In3GaN4 (Cm), (010) surface, 8.6 Å film by PET-OMat-S (machine-learned potential) => surface energy 1.3 J/m²
cubic ZnMgY4Se8 (F-43m) by GGA-PBE => formation energy -1.6 eV per atom
CdZnCl4 (C2/m), sheet, 1 layer by r²SCAN => computed band gap 4.8 eV
tetragonal AgCo2Ta (P4/mmm), vanadium on the tantalum site, doped with 25% vanadium by optB86b-vdW => density of states within about 0.4 eV of the Fermi level 0.654 states/eV per atom
MgO (Fm-3m), neutral F interstitial, 32-atom cell, O-rich by SCAN (remark: doubtful: it includes the strain energy of another functional's geometry) => formation energy 1.9 eV
triclinic ordered Hf0.75Zr0.25O2 (P1), neutral oxygen vacancy (V_O) (site 1 of 8), supercell size: 24 atoms by GGA-PBE => mean outward shift of the defect site's first shell of neighbours -0.005 Å, largest shift of a host atom 0.086 Å
tetragonal HfBa2O4 (001) (I4/mmm), 20.3 Å thick film by GGA-PBE => mean distance to the nearest neighbour 2.285 Å, distance between the film's outermost nuclei 17.81 Å, shortest distance between two atoms 2.068 Å
tetragonal CuLiBr2 (P-4m2), sheet, N = 2 layers by HSE => ionization energy 6.7 eV
Mn2Co4TlGa (R-3m), Fe substituting for Mn, 1 in 8 by r²SCAN => net spin moment of the cell 44.38 μB, largest spin moment on one atom 3.267 μB
tetragonal MnCrTl2Cl6 (P4/mmm), oxygen on the chlorine site (O_Cl) (next to 2 Cr), doped with 16.7% oxygen by GGA-PBEsol => density of states within about 0.4 eV of the Fermi level 0.259 states/eV per atom, spin polarisation near the Fermi level 85.96 %, net spin moment of the cell 7.997 μB, largest spin moment on one atom 3.963 μB
Hf2ZrSe3Te3 (P3m1), Cl substituting for Te (site 1 of 3), 8.33% Cl by r²SCAN+rVV10 (remark: doubtful) => density of states within about 0.4 eV of the Fermi level 0.187 states/eV per atom
rhombohedral SnSi5C6 (R3), nitrogen on the carbon site (N_C) (site 4 of 4), 1 in every 12 substituted by PBE+D3 => computed widest gap near the Fermi level 2.517 eV, computed gap between filled and empty levels 0.000 eV
rhombohedral HfSiC2 (R3m), aluminum on the silicon site (Al_Si), 1 in every 7 substituted by revTPSS => computed widest gap near the Fermi level 1.264 eV, computed gap between filled and empty levels 0.000 eV
S phase (Al2CuMg), (001) surface, 14.1 Å thick film by PET-OMat-S (machine-learned potential) => surface energy 1.4 J/m²
MoN (I4/mmm), (110) surface, 4.0 Å film by PET-MAD-S 1.6 (machine-learned potential) => surface energy 1.9 J/m²
CuPt-ordered In0.5Al0.5P (11-20) (R3m), 4.1 Å thick film by GGA-PBE => ionization energy 5.7 eV
cubic V (110) (Im-3m), 4.2 Å thick film by r²SCAN => work function 4.8 eV; vs experiment: V (Im-3m): work function 4.3 eV
rhombohedral BaCP2 (10-10) (R-3m), 4.5 Å thick film by GGA-PBE => electron affinity 2.7 eV
HfO2 (Pca21) by GW (G₀W₀@PBE) => computed band gap 6.0 eV; vs experiment: HfO2 (phase not stated): band gap 5.8 eV (approximate)
Ru2GeSi (P21) by GGA-PBEsol => formation energy -0.5 eV per atom
monoclinic ordered Sc0.5In0.5N (C2/m) by GGA-PBEsol => electron effective mass 0.44 electron masses
Sn2S3Se (Cm), sheet, 4 layers by HSE06@PBE => computed smallest direct gap 1.551 eV
Sr2SeS (P4/mmm) by r²SCAN+D3(BJ) => volume 29 Å³ per atom
In3PAsSb (Imm2), neutral P vacancy, 30-atom cell, from the pure elements by r²SCAN+D4 (remark: doubtful: it includes the strain energy of another functional's geometry) => formation energy 2.8 eV
trigonal Ti3CN2 (P-3m1), selenium on the nitrogen site (Se_N), 1 in every 8 substituted by SevenNet-0 (machine-learned potential) => substitution energy 4.0 eV
HfTiO4 (Pmn21), (100) surface, 5.8 Å film by vdW-DF-cx => electron affinity 3.6 eV
InScGa2Al2N6 (Cm) by GGA-PBE => volume 12 Å³ per atom
orthorhombic CrCoS2Br2 (Pmm2) by LDA => magnetic moment 0.5 μB per atom
rhombohedral B2NP (11-20) (R3m), 8.6 Å thick film by PW91 => ionization energy 4.8 eV
InGaAl2P4 (Cm) by r²SCAN => computed smallest direct gap 2.067 eV
GeSb2Te4 (R-3m), (10-11) surface, 7.6 Å film by LDA => work function 4.8 eV
ZnSiPAs (R3m) by LDA => lattice constant a 3.826 Å, lattice constant c 18.62 Å